Computed values

tetragonal VIr was studied in revPBE, where its mean atomic volume equals 14.1 Å3/atom. When it is measured, the volume is 14.00 Å³/atom (diffraction).

ordered AlP0.4As0.6 [Imm2] (on the lattice of Ga5P2As3) was studied in DFT (PBEsol) (remark: doubtful), where its m_e* equals 0.31 m_0.

NbMo [Pm-3m] was studied in DFT (PBEsol), where its mean atomic volume equals 16.3 Å3/atom.

Within r2SCAN+D3(BJ), ordered ZnS0.5Se0.5 [P-4m2] is found to have a Hill shear modulus of 33.55 GPa, a Hill-averaged Young's modulus of 87.64 GPa, a C11 of 129.9 GPa, a C12 of 35.06 GPa and a C13 of 61.77 GPa.